{"compound": "Ag2ZnSnS4", "space_group": "Pc", "system": "+1.5% biaxial strain in the (001) plane", "method": "HISS+SOC", "average volume per atom [Å³ per atom]": 23.4}
{"compound": "hexagonal AlAu2Hf", "space_group": "#194", "method": "DFT-HSE06", "average volume per atom [Å³ per atom]": 18.2}
{"compound": "SrCd2Sn2", "space_group": "I4/mmm", "method": "DFT (LDA)", "average volume per atom [Å³ per atom]": 26.6}
{"compound": "Ra2AuInO4", "space_group": "P4/mmm", "method": "PET-MAD-S 1.6 (machine-learned potential)", "average volume per atom [Å³ per atom]": 19.3}
{"compound": "Ag8SF6", "space_group": "R-3", "method": "DFT-r2SCAN", "average volume per atom [Å³ per atom]": 15.9}
{"compound": "tetragonal CsHI2", "space_group": "#140", "method": "DFT-r2SCAN", "average volume per atom [Å³ per atom]": 42.9}
{"compound": "wurtzite indium(III) phosphide", "space_group": "#186", "system": "under uniaxial strain of +0.5% in the [1-100] direction", "method": "DFT-PBEsol", "average volume per atom [Å³ per atom]": 25.4, "observed": "unstrained InP (F-43m): volume 25.03 Å³/atom (diffraction)"}
{"compound": "post-perovskite PtCaO3", "method": "DFT-PBEsol", "average volume per atom [Å³ per atom]": 11.3, "observed": "volume 11.40 Å³/atom (diffraction)"}
{"compound": "PdPtSn2S8", "space_group": "P-1", "system": "+1.2% biaxial strain in the (100) plane", "method": "rev-vdW-DF2", "average volume per atom [Å³ per atom]": 21.3}
{"compound": "rhombohedral Sn3SbO4F3", "space_group": "#146", "method": "DFT (LDA)", "average volume per atom [Å³ per atom]": 15.9}
{"compound": "trigonal AlGaInP3", "space_group": "#156", "system": "+0.5% (0001) biaxial strain", "method": "PET-OMAD-S (machine-learned potential)", "average volume per atom [Å³ per atom]": 22.1}
{"compound": "NaCl2", "space_group": "I4/mmm", "method": "DFT-r2SCAN", "average volume per atom [Å³ per atom]": 27.3}
{"compound": "tetragonal Al2TeSe4", "space_group": "#87", "system": "-1% (001) biaxial strain", "method": "DFT-PBEsol", "average volume per atom [Å³ per atom]": 24.7}
{"compound": "gamma-titanium aluminide", "space_group": "#123", "method": "rev-vdW-DF2", "average volume per atom [Å³ per atom]": 16.1}
{"compound": "orthorhombic Cu3PtLa2", "space_group": "#25", "method": "HISS", "average volume per atom [Å³ per atom]": 21.7}
{"compound": "cubic Rh2Nb", "space_group": "#227", "method": "SG4", "average volume per atom [Å³ per atom]": 15.2}
{"compound": "trigonal Co9TiTa2", "space_group": "#164", "method": "DFT-HSE06", "average volume per atom [Å³ per atom]": 11.4}
{"compound": "tetragonal Sb4AlNAs4", "space_group": "#82", "system": "under uniaxial strain of +0.5% in the [110] direction", "method": "DFT-HSE06", "average volume per atom [Å³ per atom]": 24.5}
{"compound": "cubic Sn6SiO8", "space_group": "#216", "system": "at a pressure of 10 GPa", "method": "MACE-MPA-0 (machine-learned potential)", "average volume per atom [Å³ per atom]": 15.4, "observed": "Sn6SiO8 (P63mc) at ambient pressure: volume 18.77 Å³/atom (diffraction)"}
{"compound": "rhombohedral V2Zn3CaO8", "space_group": "#166", "method": "PET-OMat-S (machine-learned potential)", "average volume per atom [Å³ per atom]": 11.7}
{"compound": "orthorhombic NbTiC2", "space_group": "#25", "method": "MS-PBEl", "average volume per atom [Å³ per atom]": 11.3}
{"compound": "rhombohedral Ga6Ni2ZrHf3", "space_group": "#160", "method": "DFT-r2SCAN", "average volume per atom [Å³ per atom]": 15.8}
{"compound": "tetragonal NbTlNa2O4", "space_group": "#121", "system": "-3% (001) biaxial strain", "method": "MACE-MPA-0 (machine-learned potential)", "remark": "doubtful: it relaxed to a cell whose proportions differ from the given one's by over 8%", "average volume per atom [Å³ per atom]": 18.3}
{"compound": "In4Ga3AlP8", "space_group": "P-4m2", "method": "DFT-r2SCAN", "average volume per atom [Å³ per atom]": 22.9}